Computed values

ScGe2TaO6 [Fm-3m, No. 225], pressurized to 8 GPa; SevenNet-l3i5 (machine-learned potential); volume: 12.4 Å³ per atom
Ba2Si3Ge [C222, No. 21]; PBE (remark: doubtful: it includes the strain energy of another functional's geometry); formation energy: -0.37 eV per atom
SnGe [Pmm2, No. 25], -1% uniaxial deformation along [010]; SevenNet-l3i5 (machine-learned potential); volume: 29.1 Å³ per atom
TiSiC2 [P3m1, No. 156]; HSEsol; calculated smallest direct gap: 1.805 eV
B4N3Sb [Pmm2, No. 25]; PBE+D3(BJ); volume: 13.5 Å³ per atom
HgZnSe2 [P63mc], P3m1 order with 50% unlike pairs; PBEsol; energy relative to the P3m1 order with 25% unlike pairs: 1.014 meV/atom
GaScSi2O7 [C2, No. 5]; HSE06; calculated band gap: 5.85 eV
HfNb3Mo2C3 [P3m1]; PET-OMat-S (machine-learned potential); lowest optical phonon at the zone centre (negative if imaginary): 45.08 cm⁻¹
AgCuCl2 [R-3m, No. 166]; PET-MAD-S 1.6 (machine-learned potential); formation energy: -0.53 eV per atom
Sb2SeTe2, two-dimensional (2D) nanosheet, biaxially strained in plane by -0.8%; LDA; energy relative to the unstrained cell: 1.055 meV/atom; mean in-plane stress, positive in tension: -0.724 N/m
Ag2AuSn [P3m1, No. 156], under biaxial strain of +0.5% in the (0001) plane; RPBE; volume: 21.0 Å³ per atom
PtSn4 [P4/nbm, No. 125]; PBEsol; formation energy: -0.32 eV per atom
1T-HfS2, under biaxial strain of +1.5% in the (0001) plane; PBE+D3(BJ); mean electron effective mass: 0.64 electron masses
Mg4ReN4 [P-43m, No. 215]; PBEsol; formation energy: -0.06 eV per atom
AgInW2O8 [P2/c, No. 13], under biaxial strain of -0.8% in the (001) plane; WC; calculated band gap: 1.90 eV [experiment: AgInW2O8 (P2/c): band gap = 3.12 eV (nanostructure, UV-vis diffuse reflectance)]
Sc5InN6 [C2/m], +1% biaxial strain in the (001) plane; PET-MAD-S 1.6+D3(BJ) (machine-learned potential); volume: 11.5 Å³ per atom
MoSSe [P3m1]; rVV10; volume: 19.7 Å³ per atom
Na3Cr3GeO8 [P2/m, No. 10]; PW91; largest spin moment on one atom: 2.663 μB
crednerite (CuMnO2), +0.75% uniaxial deformation along [010]; PBEsol (remark: doubtful); density of states within about 0.2 eV of the Fermi level: 0.112 states/eV per atom; spin polarisation near the Fermi level: 62.97 %; uniaxial stress, positive in tension: 1.290 GPa
PbZnSe2 [P-6m2]; rev-vdW-DF2; density: 5.724 g/cm³; mean distance to the nearest neighbour: 2.601 Å; lattice constant a: 4.062 Å; lattice constant c: 17.48 Å; mean distance from the Se site to its first shell of neighbours: 2.632 Å
Cu2ClBr [R-3m, No. 166]; LDA; bulk modulus: 82 GPa
CSi7 [I-42m, No. 121]; HSE06@PBE; calculated band gap: 0.97 eV
cubic PbHfO3 [Pm-3m]; HSE06; calculated band gap: 3.55 eV [experiment: PbHfO3 (perovskite, Pbam): band gap = 3.4 eV (optical measurement)]
In4AlN5 [R-3m, No. 166], at the lattice parameters of Sc4AlN5; PBEsol; mean distance to the nearest neighbour: 2.180 Å; mean distance from the In site to its 6 nearest neighbours: 2.231 Å
Ba2LaSbO6 [R-3, No. 148]; PBE; bulk modulus: 115 GPa
Mn2Fe2Co [Cm, No. 8], under biaxial strain of +1.2% in the (001) plane; optB88-vdW (remark: doubtful); density of states within about 0.2 eV of the Fermi level: 1.511 states/eV per atom; spin polarisation near the Fermi level: -10.49 %; largest spin moment on one atom: 1.126 μB
Nb2MoSi6 [C222, No. 21]; TPSS (remark: doubtful: it includes the strain energy of another functional's geometry); formation energy: -0.58 eV per atom
BeSc2P2Se [P-6m2, No. 187]; PBE; lowest optical phonon at the zone centre (negative if imaginary): 50.46 cm⁻¹
Si2CGe [P3m1, No. 156], (10-10) in-plane biaxial strain of +2%, no out-of-plane cell relaxation; PBE; mean distance to the nearest neighbour: 2.073 Å; shortest distance from Si to its first shell of neighbours: 1.948 Å; longest distance from Si to its first shell of neighbours: 2.103 Å
WSeTe, two-dimensional (2D) nanosheet, at the lattice parameters of ZrSeTe; r²SCAN; mean distance to the nearest neighbour: 2.711 Å; height between the outermost atoms: 3.212 Å; mean distance from the W site to its 6 nearest neighbours: 2.734 Å
AgAl [P2_13, No. 198]; PET-OMAD-S (machine-learned potential); lowest optical phonon at the zone centre (negative if imaginary): 61.12 cm⁻¹
TaTi2C2Si [P-6m2], -0.8% uniaxial strain along [11-20]; r²SCAN; volume: 12.2 Å³ per atom